orthorhombic antiperovskite Ca3GeO (space group Pnma) by DFT (r2SCAN) => cell volume per atom 20.9 Å³/atom; vs observed: volume = 21.12 Å³/atom (diffraction)
Ta2O5 (space group Pmmn) by hybrid DFT (HSE06) => computed energy band gap 3.91 eV; vs observed: Ta2O5 (Amm2): band gap = 4.0 eV (powder, diffuse reflectance)
CsHg2AlTe4 (space group P3121) by DFT (r2SCAN) => E_f -0.59 eV/atom
V3N (space group P6322) by DFT (r2SCAN) => E_f -0.77 eV/atom